Simulation summary

* 4H-germanium [P6_3/mmc], -2.4% uniaxial strain along [11-20], other dimensions held: hybrid DFT (HSE06) (remark: without LO-TO splitting) maximum zone-center phonon frequency (no LO-TO splitting) 311 cm^-1; vs experiment: unstrained Ge (diamond, Fd-3m): highest zone-centre phonon 300.7 cm⁻¹ (single crystal, 298 K, Raman scattering)
* La3S6Y [P3m1], -0.5% biaxial strain in the (11-20) plane: DFT (r2SCAN) (remark: without LO-TO splitting) maximum zone-center phonon frequency (no LO-TO splitting) 293 cm^-1
* InLu2Zr [P4/mmm]: DFT (r2SCAN) (remark: without LO-TO splitting) maximum zone-center phonon frequency (no LO-TO splitting) 147 cm^-1
* C2CuP3 [Cmcm]: r²SCAN+D3(BJ) (remark: without LO-TO splitting) maximum zone-center phonon frequency (no LO-TO splitting) 1285 cm^-1
* zinc sulphide (ZnS) [P3m1], +2% biaxial strain in the (10-10) plane: DFT (r2SCAN) (remark: without LO-TO splitting) maximum zone-center phonon frequency (no LO-TO splitting) 331 cm^-1; vs experiment: unstrained ZnS (F-43m): highest zone-centre phonon 277 cm⁻¹ (Raman scattering at room temperature)
* GeNiPd [P4/nmm], +1% uniaxial strain along [110]: DFT (PBEsol) (remark: without LO-TO splitting) maximum zone-center phonon frequency (no LO-TO splitting) 299 cm^-1
* TiZr2Pt [Ama2]: PET-OMAD-S (machine-learned potential) (remark: without LO-TO splitting) maximum zone-center phonon frequency (no LO-TO splitting) 266 cm^-1
* Ni2Sc2Te [P-6m2]: DFT (PBEsol) (remark: without LO-TO splitting) maximum zone-center phonon frequency (no LO-TO splitting) 272 cm^-1
* CdIn2O6Zn2 [R3m], at 5 GPa: MACE-MPA-0 (machine-learned potential) (remark: without LO-TO splitting) maximum zone-center phonon frequency (no LO-TO splitting) 660 cm^-1
* Al4Ga3InSb8 [R3m]: DFT (r2SCAN) (remark: without LO-TO splitting) maximum zone-center phonon frequency (no LO-TO splitting) 329 cm^-1
* In2LaPdSi [Imm2]: PET-OMat-S (machine-learned potential) (remark: without LO-TO splitting) maximum zone-center phonon frequency (no LO-TO splitting) 305 cm^-1
* AgAl3 [Cmcm]: PET-OMAD-S (machine-learned potential) (remark: without LO-TO splitting) maximum zone-center phonon frequency (no LO-TO splitting) 302 cm^-1
* H2SSr2 [I4/mmm], on the lattice of Ba2SH2: DFT (PBEsol) (remark: without LO-TO splitting) maximum zone-center phonon frequency (no LO-TO splitting) 832 cm^-1
* ordered Ga0.5Al0.5N [R3m], +2% biaxial strain in the (0001) plane: DFT (PBEsol) (remark: without LO-TO splitting) maximum zone-center phonon frequency (no LO-TO splitting) 694 cm^-1
* ordered Ga0.4Al0.6As [I-4m2]: DFT (r2SCAN) (remark: without LO-TO splitting) maximum zone-center phonon frequency (no LO-TO splitting) 395 cm^-1
* ordered SnS0.8Se0.2 [R-3m]: PET-OMAD-S (machine-learned potential) (remark: without LO-TO splitting) maximum zone-center phonon frequency (no LO-TO splitting) 212 cm^-1
* ordered Si0.5Ge0.125Sn0.375 [Pmm2], -0.8% biaxial strain in the (010) plane: MACE-MPA-0 (machine-learned potential) (remark: without LO-TO splitting) maximum zone-center phonon frequency (no LO-TO splitting) 376 cm^-1
* AlAs4Ga5Sb2 [Pmm2], on the lattice of Ga5AlP4Sb2: DFT (PBEsol) (remark: without LO-TO splitting) maximum zone-center phonon frequency (no LO-TO splitting) 380 cm^-1
* CsPbI3 [I4/mcm]: DFT (PBEsol) (remark: without LO-TO splitting) maximum zone-center phonon frequency (no LO-TO splitting) 115 cm^-1
* C11b PdTi2: PET-OMat-S (machine-learned potential) (remark: without LO-TO splitting) maximum zone-center phonon frequency (no LO-TO splitting) 310 cm^-1
* Ga3InP2Sb2 [R3m]: SOGGA (remark: without LO-TO splitting) maximum zone-center phonon frequency (no LO-TO splitting) 355 cm^-1
* Al2PtRu [P4/mmm]: MACE-MPA-0 (machine-learned potential) (remark: without LO-TO splitting) maximum zone-center phonon frequency (no LO-TO splitting) 302 cm^-1
* CSi5Y8 [I-4]: DFT (PBEsol) (remark: without LO-TO splitting) maximum zone-center phonon frequency (no LO-TO splitting) 356 cm^-1
* pyrophanite (MnO3Ti) [R-3]: DFT (PBEsol) (remark: not the ground state; without LO-TO splitting) maximum zone-center phonon frequency (no LO-TO splitting) 624 cm^-1; vs experiment: highest zone-centre phonon 684 cm⁻¹ (ilmenite, ceramic, 300 K, Raman spectroscopy)
* F6SnSr [R-3m]: SevenNet-0 (machine-learned potential) (remark: without LO-TO splitting) maximum zone-center phonon frequency (no LO-TO splitting) 562 cm^-1
* α-aluminium arsenate: DFT (r2SCAN) (remark: without LO-TO splitting) maximum zone-center phonon frequency (no LO-TO splitting) 1027 cm^-1
* CuPdTi6 [Pm-3]: DFT (PBEsol) (remark: without LO-TO splitting) maximum zone-center phonon frequency (no LO-TO splitting) 299 cm^-1
* BaCdCl2H2O2 [P3m1]: MACE-MPA-0 (machine-learned potential) (remark: without LO-TO splitting) maximum zone-center phonon frequency (no LO-TO splitting) 3661 cm^-1
* NaGeSb [R3m]: vdW-DF (remark: without LO-TO splitting) maximum zone-center phonon frequency (no LO-TO splitting) 205 cm^-1
* S2SeZn3 [R3m]: DFT (r2SCAN) (remark: without LO-TO splitting) maximum zone-center phonon frequency (no LO-TO splitting) 336 cm^-1
* SrAg5 [F-43m], at 2 GPa: PET-OMat-S (machine-learned potential) (remark: without LO-TO splitting) maximum zone-center phonon frequency (no LO-TO splitting) 218 cm^-1
* Cd2HgMgTe4 [P-42m], at 3 GPa: DFT-LDA (remark: without LO-TO splitting) maximum zone-center phonon frequency (no LO-TO splitting) 287 cm^-1